DFT results

[rev-vdW-DF2] HfNbS3Te [P3m1, No. 156], +0.75% axial strain in the [1-100] direction: volume = 22.2 Å³ per atom
[PET-OMat-S (machine-learned potential)] Ti2SiMoC4 [C2/m, No. 12]: volume = 9.9 Å³ per atom
[AM05] NaYSSe [R3m]: volume = 23.8 Å³ per atom
[r2SCAN] VNbWRu3 [P4mm, No. 99], under biaxial strain of +1.6% in the (001) plane: volume = 15.0 Å³ per atom
[r2SCAN] Ti2P2O9 [P21/c, No. 14], +0.8% axial strain in the [010] direction: volume = 15.2 Å³ per atom; vs measured: unstrained Ti2P2O9 (P-1): volume 14.88 Å³/atom (diffraction)
[r2SCAN] Hg2Zn3S3Te2 [R3m]: volume = 25.7 Å³ per atom
[r²SCAN+rVV10] Sn2As2Te5 [P-3m1, No. 164], P-3m1 ordering, 14% unlike pairs: volume = 29.9 Å³ per atom
[SevenNet-0 (machine-learned potential)] Hf2Pd3Ag [P4mm]: volume = 17.6 Å³ per atom
[AM05] BaBi2HfO6 [R3]: volume = 16.4 Å³ per atom
[EAM (force field)] Fe9Co2Pt [P4/mmm, No. 123]: volume = 11.5 Å³ per atom
[r2SCAN] Ti4CrMoNi2 [P4/mmm, No. 123] (remark: doubtful: the cells may be in different spin or electronic states, so their differences needn't come from the stated change): volume = 14.1 Å³ per atom
[r2SCAN] ordered Sn2.5Ge1.5C [R3m, No. 160]: volume = 23.5 Å³ per atom